When ZrMn$_2$ [P6$_3$/mmc] is calculated with r²SCAN, the net magnetic moment μ is 0.00 μB/atom.
We ran r²SCAN on Ba$_4$YCo$_3$O$_{12}$ [C2/m] and found that its net magnetic moment μ is 0.20 μB/atom.
When Mn$_2$SnS$_4$ [Cmmm] is calculated with r²SCAN, the net magnetic moment μ is 0.00 μB/atom.
We ran r2SCAN+U on trirutile NiTa$_2$O$_6$ and found that its net magnetic moment μ is 0.00 μB/atom.
When CuPS$_3$ [R$\bar{3}$] is calculated with r2SCAN+rVV10, the net magnetic moment μ is 0.19 μB/atom.
When MgTi$_5$O$_{10}$ [P2$_1$/m] is calculated with r2SCAN+U, the net magnetic moment μ is 0.00 μB/atom.
When Li$_{15}$Ta$_{16}$O$_{48}$ [R3] is calculated with r²SCAN, the net magnetic moment μ is 0.01 μB/atom.
We ran r²SCAN on GdCuO$_2$ [R$\bar{3}$m] and found that its net magnetic moment μ is 0.00 μB/atom.
When SrBiF$_6$ [R$\bar{3}$m] is calculated with r2SCAN+rVV10, the net magnetic moment μ is 0.11 μB/atom.
When cubic SrVO$_3$ [Pm$\bar{3}$m] is calculated with r²SCAN, the net magnetic moment μ is 0.20 μB/atom.
When CrTiTe4 [C2/m] is calculated with r2SCAN+rVV10, the net magnetic moment μ is 0.44 μB/atom.
When γ-Ti$_3$O$_5$ is calculated with r2SCAN+U, the net magnetic moment μ is 0.25 μB/atom.
We ran r²SCAN on fergusonite GdNbO$_4$ and found that its net magnetic moment μ is 0.00 μB/atom.
When C$_6$H$_{24}$Ba$_2$N$_2$NiO$_{24}$ [P$\bar{1}$] is calculated with r2SCAN+U+rVV10, the net magnetic moment μ is 0.03 μB/atom.
We ran r2SCAN+U on β-CrPO$_4$ and found that its net magnetic moment μ is 0.00 μB/atom.
When Sr$_4$Fe$_3$RuO$_{12}$ [P4/mmm] is calculated with r²SCAN, the net magnetic moment μ is 0.50 μB/atom.
When Ni$_2$MnBr$_6$ [C2/m] is calculated with r2SCAN+U+rVV10, the net magnetic moment μ is 0.00 μB/atom.
We ran r²SCAN on 4H-BaRuO$_3$ [P6$_3$/mmc] and found that its net magnetic moment μ is 0.00 μB/atom. Experiment gives BaRuO3 (3C cubic perovskite, Pm-3m) a saturation moment per atom of 0.16 μB.
We ran r2SCAN+rVV10 on Ag(NO$_3$)$_2$ [P2$_1$/c] and found that its net magnetic moment μ is 0.11 μB/atom.
When Ca$_2$CoRhO$_6$ [P$\bar{1}$] is calculated with r2SCAN+U, the net magnetic moment μ is 0.00 μB/atom.
When MgNi$_2$O$_4$ [I4$_1$/amd] is calculated with r²SCAN, the net magnetic moment μ is 0.29 μB/atom.
When CrN [Immm] is calculated with r²SCAN, the net magnetic moment μ is 0.00 μB/atom.
We ran r2SCAN+U on CoSO$_4$ [Cmcm] and found that its net magnetic moment μ is 0.00 μB/atom.
We ran r²SCAN on TiNbO$_4$ [Cm] and found that its net magnetic moment μ is 0.00 μB/atom.
When Ba3BiIr2O9 [C2/c] is calculated with r²SCAN, the net magnetic moment μ is 0.00 μB/atom.
We ran r²SCAN on triclinic CuWO$_4$ and found that its net magnetic moment μ is 0.00 μB/atom.
When Ca$_2$FeCoB$_2$ [P$\bar{4}$m2] is calculated with r2SCAN+rVV10, the net magnetic moment μ is 0.00 μB/atom.
When Ta2MoS6 [Cm] is calculated with r2SCAN+rVV10, the net magnetic moment μ is 0.00 μB/atom.
When Cu$_3$Nb$_2$O$_8$ [P$\bar{1}$] is calculated with r²SCAN, the net magnetic moment μ is 0.00 μB/atom.
When Fe$_2$TaTe$_3$ [P2$_1$/m] is calculated with r2SCAN+rVV10, the net magnetic moment μ is 0.79 μB/atom.
We ran r2SCAN+U on BaCoP$_2$O$_7$ [P$\bar{1}$] and found that its net magnetic moment μ is 0.00 μB/atom.
When La3Ni2O7 [Cmcm] is calculated with r²SCAN, the net magnetic moment μ is 0.00 μB/atom.